At the r²SCAN level, ZrVGe (P4/nmm) shows a theoretical density of 7.00 g/cm3, an E_compound − E_competing phases of -87 meV per atom, a cohesion energy of 5.50 eV/atom and a total DOS at the Fermi energy of 0.43 per eV per atom.
According to r²SCAN, LiAgZn4Al2O8 (Pm, no. 6) has a heat of formation of -2.05 eV/atom.
At the r²SCAN level, RbSm2CuS4 (Cmcm, no. 63) shows a theoretical density of 4.89 g/cm3 and an E_compound − E_competing phases of -29 meV per atom.
According to r²SCAN, Ni17Cd6Sn3 (P-3, no. 147) has a heat of formation of 0.04 eV/atom.
According to r²SCAN, Mg2CdAs2 (P-3m1, no. 164) has a V/N of 21.9 Å³ per atom.
According to r²SCAN, SrGa12O19 magnetoplumbite has a heat of formation of -2.17 eV/atom.
According to r²SCANh, Al5Cr2V5O18 (P-1, no. 2) has a calculated direct band gap of 1.91 eV, a theoretical density of 4.65 g/cm3 and an E_compound − E_competing phases of 24 meV per atom.
At the HSE06 level, BaCHF2 (P-1) shows a calculated E_gap of 4.99 eV.
According to r²SCAN, MgCu4P2 (R-3m, no. 166) has a B0 of 107 GPa.
According to r²SCAN+rVV10, Cd2Zn2(SH)S3Br (P21/m, no. 11) has a theoretical density of 4.24 g/cm3, an E_compound − E_competing phases of 32 meV per atom and a cohesion energy of 2.98 eV/atom.
According to r²SCAN, ScTlB (R-3m) has a theoretical density of 8.49 g/cm3, an E_compound − E_competing phases of 87 meV per atom, a cohesion energy of 4.58 eV/atom and a total DOS at the Fermi energy of 0.52 per eV per atom.
At the HSE06 level, NaTl8YTe6 (I4/m) shows a calculated E_gap of 0.65 eV.
At the HSE06+D3 level, B2SeS (R3m, no. 160) shows a heat of formation of -0.34 eV/atom.
At the r²SCAN level, Al2O3 (R-3, no. 148) shows a theoretical density of 3.41 g/cm3, an E_compound − E_competing phases of 190 meV per atom and a cohesion energy of 6.26 eV/atom. In experiments on Al2O3 (hexagonal-rhombohedral, R-3c), the density is 3.99 g/cm³ (ceramic). In experiments on Al2O3 (phase not stated), the cohesive energy is 3077 kJ/mol (298 K, atomisation enthalpy at 25 C, from thermochemical cycle).
According to r²SCAN, CuAu4 (R-3m) has a shear modulus G of 22 GPa and a Young's modulus of 62 GPa.
At the r²SCAN level, K3AuO2 (R-3c) shows a heat of formation of -1.13 eV/atom.
According to HSE06, as a correction to r²SCAN+rVV10, the (100) surface plane of Cs8Li4Ga3AlAs8 (C2, no. 5) has an IP (HSE06) of 1.57 eV and an electron affinity χ of the lowest-energy surface calculated with HSE06 of -0.24 eV.
At the r²SCAN level, BiGeTaO6 (P312, no. 149) shows a theoretical density of 8.10 g/cm3, an E_compound − E_competing phases of 60 meV per atom and a cohesion energy of 5.63 eV/atom.
According to r²SCAN+U, Ge2MoO6 (Pbcn, no. 60) has a theoretical density of 6.30 g/cm3 and an E_compound − E_competing phases of 41 meV per atom.
According to r²SCAN, Li4CuGaSe4 (P21/m) has a V/N of 18.8 Å³ per atom.
According to r²SCAN+U, BeCo2Al6O12 (R-3m, no. 166) has a B0 of 213 GPa.
According to r²SCAN, a neutral nickel-site vacancy in Ni9Al4Si12 (F-43m, no. 216) (Ni-rich) has a defect formation energy of -0.29 eV.
At the r²SCAN level, WSb2O6 (P42/mnm, no. 136) shows a calculated E_gap of 1.58 eV. In the lab, WSb2O6 (P-1) shows a band gap of 2.38 eV (nanostructure, UV-vis absorption edge of a suspension).
At the r²SCAN+rVV10 level, Li5Si2 (R-3m, no. 166) shows a calculated E_gap of 0.00 eV.
At the r²SCAN+rVV10 level, LiSnN (P63mc, no. 186) shows a theoretical density of 5.17 g/cm3, an E_compound − E_competing phases of 60 meV per atom and a cohesion energy of 3.60 eV/atom.
According to r²SCAN, Lu15Co16Ni17 (F-43m) has a shear modulus G of 40 GPa and a Young's modulus of 109 GPa.
According to r²SCAN, AcCo2Si2 (P4/nmm, no. 129) has a heat of formation of -0.44 eV/atom.
At the r²SCAN level, Ti2SnO6 (P42/mnm) shows a heat of formation of -2.80 eV/atom.
According to r²SCAN, K2CuBi (Cmcm, no. 63) has a total magnetic moment per atom of 0.00 Bohr magnetons per atom.
At the r²SCAN level, Al4CON2 (I-42m, no. 121) shows a total magnetic moment per atom of 0.00 Bohr magnetons per atom.
At the r²SCAN+D4 level, NbO(AsO4) (P4/n, no. 85) shows a V/N of 12.4 Å³ per atom.
According to r²SCAN, W5Re2C7 (P-6m2, no. 187) has a heat of formation of -0.05 eV/atom.